TiSi2 (titanium silicide) (#225) by r2SCAN (remark: without LO-TO splitting) → ω_max(Γ) 314 cm-1
CaCl2-type CaBr2 (#58), -1.2% biaxial strain parallel to (100) by vdW-DF-cx (remark: without LO-TO splitting) → ω_max(Γ) 223 cm-1
Ga4Se3S (#156) by PBE+D3(BJ) (remark: without LO-TO splitting) → ω_max(Γ) 324 cm-1; vs lab value: Ga4Se3S (alloy, P-6m2): highest zone-centre phonon 324.9 cm⁻¹ (300 K, Raman scattering)
cubic perovskite RbZnF3, +2.25% [110]/[001] shear strain by PBEsol (remark: without LO-TO splitting) → ω_max(Γ) 382 cm-1
HfTiN2 (hafnium titanium nitride) (#123), uniaxial ε_[110] = +1.6%, ε_⊥ = 0 by r2SCAN (remark: without LO-TO splitting) → ω_max(Γ) 565 cm-1
BN (P-6m2) by rev-vdW-DF2 (remark: without LO-TO splitting) → ω_max(Γ) 1345 cm-1; vs lab value: BN (hexagonal, AA' stacking, P63/mmc): highest zone-centre phonon 1366 cm⁻¹ (Raman spectroscopy)
WTiSe4 (tungsten titanium selenide), atomically thin sheet by PBEsol (remark: without LO-TO splitting) → ω_max(Γ) 317 cm-1
ScGaAlN3 (scandium gallium aluminum nitride) (#156), lattice fixed to that of ScInAlN3 by PBE (remark: without LO-TO splitting) → ω_max(Γ) 602 cm-1
ZrSiC2 (#186), +3% biaxial strain parallel to (0001) by PBEsol (remark: without LO-TO splitting) → ω_max(Γ) 786 cm-1
WMoS2Se2 (#6), -4.5% biaxial strain parallel to (001) by SevenNet-l3i5+D3(BJ) (machine-learned potential) (remark: without LO-TO splitting) → ω_max(Γ) 413 cm-1
HfZrS4 (P-4m2) by LDA (remark: without LO-TO splitting) → ω_max(Γ) 380 cm-1
BaScGeH (#156), lattice fixed to that of BaAlGeH by PBEsol (remark: without LO-TO splitting) → ω_max(Γ) 1055 cm-1
Si7C6Ge (#44) by PET-OMat-S (machine-learned potential) (remark: without LO-TO splitting) → ω_max(Γ) 852 cm-1
Fe3Co2Ni (P-3m1) by SevenNet-0 (machine-learned potential) (remark: without LO-TO splitting) → ω_max(Γ) 247 cm-1
HfSiO4 (#187), (10-10) biaxial strain, ε_∥ = +2%, ε_⊥ = 0 by r2SCAN (remark: without LO-TO splitting) → ω_max(Γ) 1121 cm-1; vs lab value: unstrained HfSiO4 (I41/amd): highest zone-centre phonon 1022 cm⁻¹ (powder, Raman spectroscopy)
HfSi3C2Ge2 (#35) by PET-MAD-S 1.6 (machine-learned potential) (remark: without LO-TO splitting) → ω_max(Γ) 745 cm-1
AuMn2NiO4 (gold manganese nickel oxide) (#47) by MACE-MPA-0 (machine-learned potential) (remark: without LO-TO splitting) → ω_max(Γ) 532 cm-1
NbGeCSi (#156) by PET-OMAD-S (machine-learned potential) (remark: without LO-TO splitting) → ω_max(Γ) 636 cm-1
K3Ta2NbO9 (potassium tantalum niobium oxide) (#123) by PBE (remark: without LO-TO splitting) → ω_max(Γ) 811 cm-1
AgGd2Ge2 (silver gadolinium germanide) (#127) by PET-OMat-S (machine-learned potential) (remark: without LO-TO splitting) → ω_max(Γ) 218 cm-1
MgCd2Zn2S5 (magnesium cadmium zinc sulfide) (#160) by PBE (remark: without LO-TO splitting) → ω_max(Γ) 371 cm-1
PbSnO2Se (#123) by PBE (remark: without LO-TO splitting) → ω_max(Γ) 509 cm-1
In3PAs2 (#25), +1% biaxial strain parallel to (001) by PBEsol (remark: without LO-TO splitting) → ω_max(Γ) 312 cm-1
Cs2HgS2O6 (#166) by MACE-MPA-0+D3(BJ) (machine-learned potential) (remark: without LO-TO splitting) → ω_max(Γ) 825 cm-1
NbTiSi2 (niobium titanium silicide) (#47) by PET-OMat-S (machine-learned potential) (remark: without LO-TO splitting) → ω_max(Γ) 388 cm-1
NbMnC (niobium manganese carbide) (#30) by PBEsol (remark: without LO-TO splitting) → ω_max(Γ) 820 cm-1
Ga2SeS (#160), +1.12% [1-100]/[0001] shear strain by PBE+D3(BJ) (remark: without LO-TO splitting) → ω_max(Γ) 331 cm-1; vs lab value: unstrained GaSe0.5S0.5 (alloy, layered hexagonal, P63/mmc): highest zone-centre phonon 340 cm⁻¹ (Raman spectroscopy)
Co-Ti-Sn compound CoTiSn (#194) by PET-OMat-S (machine-learned potential) (remark: without LO-TO splitting) → ω_max(Γ) 293 cm-1
Cs2CuAlBr6 (cesium copper aluminum bromide) (#225) by PBE (remark: without LO-TO splitting) → ω_max(Γ) 230 cm-1
MgCl2 (magnesium chloride) (#58) by PET-OMAD-S (machine-learned potential) (remark: without LO-TO splitting) → ω_max(Γ) 314 cm-1
Al4P2AsSb (#111) by MACE-MPA-0 (machine-learned potential) (remark: without LO-TO splitting) → ω_max(Γ) 372 cm-1
Rb2Ca2AsSb (#99), (001) biaxial strain, ε_∥ = +1.5%, ε_⊥ = 0 by MACE-MPA-0 (machine-learned potential) (remark: without LO-TO splitting) → ω_max(Γ) 180 cm-1